Simulation summary

rev-vdW-DF2 run on NaRhAs in P2_13, lattice parameters set to SrRhAs values finished: theoretical band gap E_g = 0.00 eV
GLLB-SC run on BaPbAl4S8 in P422, (100) plane strained biaxially by +3% finished: theoretical band gap E_g = 5.29 eV
MS0 run on Co3Al2 in R-3m finished: theoretical band gap E_g = 0.00 eV
evGW0@PBEsol run on PdO2F2 in P-1, under an applied pressure of 1 GPa finished: theoretical band gap E_g = 2.76 eV
HSEsol run on Mn16SnGe in C2/m finished: theoretical band gap E_g = 0.00 eV
PBEsol run on Pb4CdS3Se2 in R3m finished: theoretical band gap E_g = 0.36 eV
PBEsol run on InCrFCl2 in P4/mmm, parallel spins finished: theoretical band gap E_g = 0.00 eV
rev-vdW-DF2 run on Hf2SnS2Se4 in P3m1 finished: theoretical band gap E_g = 0.28 eV
HSE06 run on CaPb2 in R-3m finished: theoretical band gap E_g = 0.00 eV
PBEsol run on PbCd2STe2 in Imm2, (001) plane strained biaxially by +0.5% finished: theoretical band gap E_g = 0.97 eV
HSE06 run on LaSc2O4 in Cmcm finished: theoretical band gap E_g = 0.00 eV
rev-vdW-DF2 run on WAsBi in I4/mmm finished: theoretical band gap E_g = 0.00 eV
mBJ run on lithium scandium oxide in R-3m finished: theoretical band gap E_g = 5.61 eV
HSE06 run on KNaCu2C4 in P4/mmm finished: theoretical band gap E_g = 2.60 eV
r2SCAN run on GdPd2Al3 in P6/mmm finished: theoretical band gap E_g = 0.00 eV
MS1 run on Mn2BiSb3 in Fmm2 finished: theoretical band gap E_g = 0.00 eV
HSE06 run on MoC2 in P6/mmm, lattice parameters set to MoB2 values finished: theoretical band gap E_g = 0.00 eV
OFR2 run on TaAu5 in P4/mmm, +1.5% uniaxial strain along [100] finished: theoretical band gap E_g = 0.00 eV
HSE06 run on Zn3HgSe2Te2 in Amm2 finished: theoretical band gap E_g = 1.25 eV
DSH run on WMoS4 in P-6m2, P-6m2-type order, 50% pairs of dissimilar atoms finished: theoretical band gap E_g = 1.62 eV [experiment: WMoS4 (alloy, P63/mmc): band gap = 1.4 eV (photoluminescence at ambient conditions)]
mBJ run on Cd3HgS4 in Amm2, (010) plane strained biaxially by -1.5% finished: theoretical band gap E_g = 2.06 eV
HSEsol run on Rb4MoS4 in P-43m finished: theoretical band gap E_g = 1.45 eV
PBEsol run on HfCrN in P4/nmm, -1% uniaxial strain along [001] finished: theoretical band gap E_g = 0.00 eV
r2SCAN run on Sc4SnSiS2 in I-4m2 finished: theoretical band gap E_g = 0.00 eV
LDA run on RbCuMnTe2 in I-4m2 (remark: doubtful: the gap is so narrow that the bands may be crossed or inverted) finished: theoretical band gap E_g = 0.12 eV
LDA run on Mo4ZrSTe9 in Cm finished: theoretical band gap E_g = 0.00 eV
DD-r²SCANH run on BaMgC2N4 in R-3m finished: theoretical band gap E_g = 4.62 eV
LDA run on Zr2IrRu3 in R-3m, (0001) plane strained biaxially by -0.75% finished: theoretical band gap E_g = 0.00 eV
MVS run on VPd3 in P6_3/mmc finished: theoretical band gap E_g = 0.00 eV
PBEsol run on Sn8S5SeTe2 in P2/m finished: theoretical band gap E_g = 0.00 eV
HSE06 run on Fe9Al2Ga in C2/m, C2/m site ordering finished: theoretical band gap E_g = 0.00 eV
HSE06 run on LiTaS3 in R3c finished: theoretical band gap E_g = 1.66 eV